{"compound": "In2ZnTi", "space_group": "P4/mmm", "method": "WC", "mean atomic volume [Å^3/atom]": 18.3}
{"compound": "BiIn4Ag2SbSe4", "space_group": "C222", "method": "BEEF-vdW", "enthalpy of formation [eV per atom]": -0.25}
{"compound": "Sn2CoFeLa6", "space_group": "I4mm", "system": "under uniaxial strain of -2% in the [100] direction", "method": "optB88-vdW", "DOS near EF (about ±0.2 eV) [states/eV per atom]": 0.672}
{"compound": "Ni4InSn2Sb", "space_group": "I4/mmm", "method": "SOGGA11", "mean atomic volume [Å^3/atom]": 19.1}
{"compound": "Li2Ge2Te3", "space_group": "C2/m", "method": "TASK", "computed Eg [eV]": 0.99}
{"compound": "BaSiBi2", "space_group": "Cmcm", "method": "HSE06", "computed Eg [eV]": 0.00}
{"compound": "RbCrSe2", "space_group": "R-3m", "method": "r2SCAN", "remark": "without LO-TO splitting", "maximum zone-center phonon frequency (no LO-TO splitting) [1/cm]": 266}
{"compound": "H8N2ClF", "space_group": "F-43m", "system": "under an applied pressure of 5 GPa", "method": "WC", "effective mass of electrons [m₀]": 0.43}
{"compound": "InGaAlSb3", "space_group": "P3m1", "method": "SCAN", "enthalpy of formation [eV per atom]": -0.16}
{"compound": "C30H32N2O2", "space_group": "P-1", "system": "under an applied pressure of 3 GPa", "measured": "C30H32N2O2 (P-1) at ambient pressure: volume 9.14 Å³/atom (293 K, diffraction)", "method": "HSE06+D3(BJ)", "remark": "doubtful: the cell isn't fully relaxed", "mean atomic volume [Å^3/atom]": 7.4}
{"compound": "ScBaGeF", "space_group": "P4/nmm", "method": "PBEsol", "elastic stiffness coefficient c33 [GPa]": 48.51, "elastic stiffness coefficient c44 [GPa]": 21.57, "Poisson's ratio (Voigt–Reuss–Hill average)": 0.274, "isotropic aggregate VP [km s⁻¹]": 4.009, "vt (polycrystal) [km s⁻¹]": 2.238, "θD^el [K]": 255.0}
{"compound": "AgCr4MnSe8", "space_group": "F-43m", "method": "HSE06", "maximum atom-resolved spin moment [Bohr magnetons]": 4.361}
{"compound": "C10H12N2O8S2", "space_group": "P-1", "method": "HSE06+D3", "lattice parameter a [angstrom]": 6.743, "b-axis length [angstrom]": 7.041, "c-axis length [angstrom]": 7.955, "calculated density [g/cm^3]": 1.668, "average nearest-neighbour interatomic distance [angstrom]": 1.179, "minimum first-shell coordination distance d_min of H [angstrom]": 1.037}
{"compound": "Sn4VSe10", "space_group": "P-3m1", "method": "rVV10", "net magnetization [μ_B/atom]": 0.08}
{"compound": "V2CaO6", "space_group": "P-31m", "measured": "V2CaO6 (C2/m): formation enthalpy -2329 kJ/mol (298 K, Kubaschewski's thermochemical tables)", "method": "r2SCAN", "enthalpy of formation [eV per atom]": -2.77}
{"compound": "Ga2La", "space_group": "P6/mmm", "system": "under uniaxial strain of -2% in the [1-100] direction", "method": "HSE06", "DOS near EF (about ±0.2 eV) [states/eV per atom]": 0.401, "average Fermi velocity [10⁵ m/s]": 6.249, "E(ε) − E(0) [meV per atom]": 4.825, "uniaxial tensile stress (negative in compression) [GPa]": -3.293}
{"compound": "tetragonal rutile SnO2", "system": "-3% biaxial strain parallel to (100)", "measured": "unstrained SnO2 (P42/mnm): optical gap 3.63 eV (powder, diffuse reflectance)", "method": "B3LYP", "computed Eg^dir [eV]": 3.608}
{"compound": "XeC2O4F2", "space_group": "C2/m", "system": "under an applied pressure of 0.5 GPa", "method": "r2SCAN+D3(BJ)", "wavenumber of the lowest-lying optical phonon at the Brillouin zone centre (negative if imaginary) [1/cm]": 62.20}
{"compound": "InMn5", "space_group": "Cmmm", "system": "+2% strain along the [010] axis, no transverse cell relaxation", "method": "PBEsol", "net magnetization [μ_B/atom]": 0.56}
{"compound": "FeC6Ge2N6", "space_group": "P-3", "method": "SOGGA11", "remark": "doubtful", "effective mass of electrons [m₀]": 1.98}
{"compound": "Ni3MgLi2H9", "space_group": "P-3m1", "system": "+3% biaxial strain parallel to (0001)", "method": "PET-OMat-S (machine-learned potential)", "E(ε) − E(0) [meV per atom]": 6.636, "⟨σ∥⟩ (tension positive) [GPa]": 4.804}
{"compound": "InAlSc2S6", "space_group": "Cm", "method": "MS1", "effective mass of electrons [m₀]": 0.55}
{"compound": "Pd2Pt3Fe2", "space_group": "C2/m", "system": "spin spiral, turn angle 120°", "method": "PBEsol", "average nearest-neighbour interatomic distance [angstrom]": 2.665}
{"compound": "Fe5Sn2Si", "space_group": "Cmmm", "system": "+1.5% uniaxial strain along [010]", "method": "r2SCAN", "remark": "not the ground state; doubtful: it relaxed to a cell whose proportions differ from the given one's by over 8%", "DOS near EF (about ±0.4 eV) [states/eV per atom]": 0.709, "spin polarization near the Fermi level [%]": -34.06, "maximum atom-resolved spin moment [Bohr magnetons]": 2.896, "E(ε) − E(0) [meV per atom]": 0.932, "uniaxial tensile stress (negative in compression) [GPa]": 1.239}
{"compound": "RhMn4Nb5", "space_group": "P4/mmm", "method": "PBEsol", "computed Eg [eV]": 0.00}
{"compound": "FeCu2Ga3", "space_group": "P4/mmm", "method": "PBEsol", "calculated density [g/cm^3]": 8.637, "average nearest-neighbour interatomic distance [angstrom]": 2.519, "lattice parameter a [angstrom]": 2.939, "c-axis length [angstrom]": 8.728, "average nearest-neighbor distance at the 8-coordinate Cu site [angstrom]": 2.573}
{"compound": "Cr5B3", "space_group": "I4/mcm", "system": "+1.5% biaxial strain in the (001) plane, other dimensions held", "method": "optB86b-vdW", "DOS near EF (about ±0.4 eV) [states/eV per atom]": 0.861}
{"compound": "Ta4Nb2Zr2SiGe3", "space_group": "I4mm", "system": "+1.6% strain along the [001] axis, no transverse cell relaxation", "method": "PET-OMAD-S (machine-learned potential)", "E(ε) − E(0) [meV per atom]": 4.298, "uniaxial tensile stress (negative in compression) [GPa]": 4.923}
{"compound": "Sn2CaSrO6", "space_group": "P4/mmm", "method": "SCAN", "mean atomic volume [Å^3/atom]": 13.2}
{"compound": "TiHfPb2O6", "space_group": "P4/mmm", "method": "rSCAN", "remark": "doubtful", "effective mass of electrons [m₀]": 0.80}
{"compound": "Pt6AgAu", "space_group": "P4/mmm", "system": "-1.5% biaxial strain in the (001) plane", "method": "r2SCAN-L", "mean atomic volume [Å^3/atom]": 16.0}
{"compound": "Rb2PbCd2Se4", "space_group": "C2/m", "method": "r2SCAN", "mean atomic volume [Å^3/atom]": 31.6}